Q: What does DFT-HSE06 give for anti-Ruddlesden–Popper Ca4As2O (I4/mmm)?
A: The calculated energy band gap is 1.93 eV.

Q: What does DFT-HSE06 give for NaGa5S8 (P-42m)?
A: The calculated energy band gap is 2.73 eV.

Q: What does DFT-r2SCAN give for zinc germanium phosphide (I-4)?
A: The calculated energy band gap is 0.75 eV.
Experimentally, ZnGeP2 (I-42d) has a band gap of 2.0 eV (single crystal, absorption edge and electroreflectance).

Task: estimate the DFT-HSE06 result for Sr6NbO8 (Fm-3m).
Answer: calculated energy band gap 1.32 eV

Q: What does HSE06 with spin-orbit coupling give for lead sesquioxide (R-3)?
A: The calculated energy band gap is 2.58 eV.

Q: What does DFT-HSE06 give for ordered CdTe0.5Se0.5 (Cmmm)?
A: The calculated energy band gap is 1.59 eV.

Task: estimate the HSEsol result for Ba24Mo8O47S (P1).
Answer: calculated energy band gap 2.97 eV

Q: What does DFT-HSE06 give for TiGe3Si8N16 (Pm)?
A: The calculated energy band gap is 3.38 eV.

Q: What does DFT-HSE06 give for Na2CaMn2GeV2O12 (I41/acd)?
A: The calculated energy band gap is 2.81 eV.

Task: estimate the DFT-HSE06 result for Na2LaNbO5 (P4/nmm).
Answer: calculated energy band gap 4.61 eV

Task: estimate the DFT-r2SCAN result for Lu16Pt7Ge8 (Pm).
Answer: calculated energy band gap 0.00 eV

Q: What does DD-RSH-CAM give for DyTm3O6 (Ia-3) (remark: 4f levels left out)?
A: The calculated energy band gap is 7.08 eV.

Q: What does DFT-HSE06 give for Sr3Pt2O7 (Cmc2_1)?
A: The calculated energy band gap is 1.86 eV.

Task: estimate the DFT-HSE06 result for vanadium dioxyfluoride (P3_121).
Answer: calculated energy band gap 3.00 eV

Task: estimate the DFT-HSE06 result for CaIn2I4 (Pnma).
Answer: calculated energy band gap 2.66 eV

Q: What does DFT-HSE06 give for TiO(SeO3) (Pnma)?
A: The calculated energy band gap is 3.55 eV.

Task: estimate the DFT-HSE06 result for Hg2CdZnTe4 (I-4).
Answer: calculated energy band gap 0.89 eV

Q: What does DFT-HSE06 give for Sn2GeS3 (Pnma)?
A: The calculated energy band gap is 1.14 eV.

Q: What does DFT-HSE06 give for Si2O3Cl2 (R-3)?
A: The calculated energy band gap is 7.32 eV.

Q: What does DFT-r2SCAN give for Pd2Pt2Cu5Au11 (P4/mmm)?
A: The calculated energy band gap is 0.00 eV.

Task: estimate the HSEsol result for KCu3Ni3Sc(P2O7)4 (P2).
Answer: calculated energy band gap 3.50 eV

Task: estimate the DFT-HSE06 result for Ba4Ti11O26 (P1).
Answer: calculated energy band gap 4.20 eV

Task: estimate the DFT-HSE06 result for m-gallium telluride.
Answer: calculated energy band gap 1.98 eV
Measurements on it find a band gap of 1.66 eV (298 K).

Q: What does DFT-HSE06 give for Mg12Zn2AlMoTe16 (I-42m)?
A: The calculated energy band gap is 1.16 eV.